Formula	Symmetry	System	Theory	Remark	Result	experiment
NiCo2Pd	P3m1, no. 156	-	DFT-r2SCAN	-	net magnetization 1.16 Bohr magnetons per atom	-
Ga7Te10	R32, no. 155	-	SevenNet-l3i5 (machine-learned potential)	-	formation enthalpy -0.34 eV/atom	formation enthalpy -958 kJ/mol (relying on a tabulated enthalpy of Ga₂Te₃, at 298 K, by the electromotive force method)
Ba2Au5Ga	I4mm, no. 107	(100) slab, 9.8 Å film	HSE12	-	electronic density of states near the Fermi level (within about 0.2 eV) 0.257 states/eV per atom	-
Bi2InSe4Cl	C2/m, no. 12	neutral Se monovacancy (V_{Se}) (next to 2 Bi and 1 In), 24-atom cell	DFT-HSE06	doubtful	calculated widest band gap in the vicinity of the Fermi level 1.247 eV; calculated ε(lowest unoccupied) − ε(highest occupied) 1.247 eV	-
CaMgLa2	P4/mmm, no. 123	(110) slab, 8.5 Å film	DFT-HSE06	-	electronic density of states near the Fermi level (within about 0.2 eV) 0.628 states/eV per atom	-
M'-type lutetium orthotantalate	-	Na-on-Lu substitution (Na_{Lu}), 1 in 4	mBEEF	doubtful: it includes the strain energy of another functional's geometry	substitution energy 9.25 eV	-
Cu3AgNb4O12	P1	-	DFT-r2SCAN	-	V/N 11.3 A^3/atom	-
In2Ga2N3As	Cm, no. 8	-	DFT-HSE06	-	calculated band-gap energy 0.00 eV	-